First-principles data

crystal & symmetry & system & functional & remark & result & experimental value \\
\hline
sarcopside-type Ni3P2O8 & P21/c & - & DFT (r2SCAN) & - & magnetic moment 0.00 Bohr magnetons per atom & - \\
tetragonal LaOCl & P4/nmm & - & DFT-PBE & doubtful & m$_h$* (harmonic average over directions) 1.082 m₀ & - \\
Mg3ZnO4 & Pm-3m & - & HSEsol & - & theoretical smallest valence-to-conduction band gap at the same k-point 5.152 eV & - \\
Co$_2$Sr$_3$O$_5$Br$_2$ & I4/mmm & - & DFT (LDA) & - & volume per atom 15.2 Å³ per atom & - \\
GaSb-I & - & uniaxial strain ε = +1% along [001] & PBE+D3(BJ) & - & ΔE vs. the undeformed cell 0.445 meV/atom; uniaxial stress (+ tensile, − compressive) 0.514 GPa & - \\
MgGePBi & R3m & uniaxial strain ε = +0.8% along [1-100] & DFT-PBE & - & lattice constant a 3.634 Å; volumetric mass density 5.280 g/cm³; mean NN distance 2.611 Å; minimum distance from Mg to its nearest neighbors 2.530 Å; longest Mg–neighbour distance in the first coordination sphere 2.530 Å & - \\
Al$_2$PdAg & Fm-3m & - & PET-OMAD-S (machine-learned potential) & without LO-TO splitting & highest-frequency Γ mode without LO–TO splitting 249 1/cm & - \\
TaScO$_4$ & I-4m2 & uniaxial strain ε = +3% along [100] & GW (G0W0 from PBE) & - & theoretical band gap 4.06 eV & - \\
MoS$_2$ & - & freestanding sheet, in-plane strain: -1.2%, biaxial & WC & - & conduction band minimum below the vacuum level 4.04 eV & - \\
KTlAl2F8 & Cmmm & +1% biaxial strain in the (001) plane & DFT-PBEsol & - & m$_h$* (harmonic average over directions) 1.422 m₀; ΔE vs. the undeformed cell 0.636 meV/atom; average of the two in-plane principal stresses (tension taken as positive) 1.259 GPa & - \\
CuAu-ordered GaAs$_{0.5}$Sb$_{0.5}$ & - & - & DFT-PBE & - & volume per atom 26.9 Å³ per atom & - \\
ZnSiN$_2$ & P3m1 & +1.5% (0001) biaxial strain & MACE-MPA-0 (machine-learned potential) & without LO-TO splitting & highest-frequency Γ mode without LO–TO splitting 946 1/cm & - \\
rock-salt TiN & Fm-3m & uniaxial strain ε = +1.5% along [001] & GFN1-xTB (tight binding) & - & volume per atom 9.2 Å³ per atom & unstrained TiN (Fm-3m): volume 9.51 Å³/atom (diffraction) \\
MoW$_2$NbSe$_8$ & Imm2 & under 4.5 GPa & PBE+D3(BJ) & doubtful & electronic DOS in a window of about ±0.4 eV centered on the Fermi energy 0.270 states/eV per atom & - \\
Fe2GeO5 & Cmc21 & - & PBE+U & - & formation energy per atom -1.70 eV atom⁻¹ & - \\
LuCo$_4$P$_2$ & P4$_2$/mnm & - & DFT-PBEsol & - & formation energy per atom -0.85 eV atom⁻¹ & - \\